[GFN1-xTB (tight binding)] ordered Sn0.25Ge0.75 [#160], under biaxial strain of +1% in the (0001) plane: average volume per atom = 27 Å3/atom
[r2SCAN+rVV10] BaTiV2O8 [#164]: average volume per atom = 15 Å3/atom
[vdW-DF3-opt1] CuHg2GaTe2SeS [#1]: average volume per atom = 27 Å3/atom
[PBE0] 1T-HfSe2, uniaxially strained by -2.4% along [11-20], zero transverse strain: computed direct gap Eg,dir = 2.735 eV [lab value: unstrained HfSe2 (1T, P-3m1): smallest direct gap = 2.02 eV (reflectivity)]
[PET-OMAD-S+D3(BJ) (machine-learned potential)] CdI2-type SiS2 (remark: without LO-TO splitting): highest optical phonon frequency at Γ = 578 cm^-1 [lab value: SiS2 (bulk chain structure of edge-sharing tetrahedra, Ibam): highest zone-centre phonon = 630 cm⁻¹ (Raman)]
[LC-ωPBE] Ge6SSeTe4 [#156], under biaxial strain of -3% in the (0001) plane (remark: doubtful: the k-points may have missed a band edge, or a crossing of bands): computed direct gap Eg,dir = 4.340 eV
[PBEsol] ordered Cs0.5Rb0.5LiS [#99]: E_f = -1.2 eV atom⁻¹
[r2SCAN] PbTiO3 [#11], under biaxial strain of +3% in the (100) plane: static εr = 29 [lab value: unstrained PbTiO3 (P4mm): static permittivity = 190 (ceramic, bulk)]